Lattice constant c, by material and method

MgPr2Ni2 (P4/mbm)
- calculated, PBE: 3.915 Å
- experiment: 3.852 Å (X-ray diffraction)

NdNi2P2 (I4/mmm)
- calculated, PBEsol: 9.466 Å
- experiment: 9.461 Å

Gd2InGe2 (P4/mbm)
- calculated, PBE+U: 4.238 Å
- experiment: 4.23 Å (120 K, diffraction)

tetragonal scheelite BiVO4 (I41/a)
- calculated, PBE: 11.77 Å
- calculated, PBE0: 11.63 Å
- calculated, LDA: 11.43 Å
- experiment: 11.722 Å (tetragonal scheelite type)

Hf4N3 (R-3m)
- calculated, r²SCAN: 31.01 Å
- experiment: 31.16 Å (rhombohedral)
- experiment: 31.12 Å (ζ, X-ray powder diffraction)

Rb2PdH4 (P42/mnm)
- calculated, r²SCAN: 8.557 Å
- calculated, HSE06: 8.674 Å
- experiment: 8.495 Å (diffraction)

Zn2EuSb2 (P-3m1)
- calculated, PBEsol: 7.228 Å
- experiment: 7.593 Å (trigonal CaAl2Si2 type, 173 K, single crystal x-ray diffraction)
- experiment: 7.609 Å (powder, Guinier X-ray diffraction)
- experiment: 7.601 Å

PdPb2 (I4/mcm)
- calculated, LDA: 5.759 Å
- calculated, PBEsol: 5.814 Å
- calculated, PBE0: 5.985 Å
- experiment: 5.833 Å (CuAl2 type, X-ray diffraction)
- experiment: 5.84 Å (powder XRD)

hexagonal PrH3O3
- calculated, PBE: 3.738 Å
- experiment: 3.77 Å (Y(OH)3 type)
- experiment: 3.76 Å (hexagonal)
- experiment: 3.772 Å (hexagonal)

CMo2 (P-3m1)
- calculated, r²SCAN: 4.644 Å
- calculated, PBE: 4.654 Å
- experiment: 4.729 Å (Mo2C type, pseudohexagonal)

RbMo3Te3 (P63/m)
- calculated, PBEsol: 4.57 Å
- experiment: 4.599 Å

Cs2LiInCl6 (R-3m)
- calculated, r²SCAN: 36.29 Å
- calculated, PBEsol: 36.01 Å
- experiment: 36.24 Å (diffraction)

Na6CdS4 (P63mc)
- calculated, r²SCAN: 6.961 Å
- experiment: 6.973 Å (hexagonal)

SmNi2Si2 (I4/mmm)
- calculated, PBEsol: 9.6 Å
- experiment: 9.577 Å (diffraction)

YNiAl4Ge2 (R-3m)
- calculated, r²SCAN: 30.85 Å
- experiment: 30.845 Å (polycrystal, Guinier powder X-ray diffraction)

Tl2SnF6 (P-3m1)
- calculated, PBEsol: 4.794 Å
- calculated, PBE: 4.966 Å
- experiment: 4.878 Å (powder X-ray diffraction)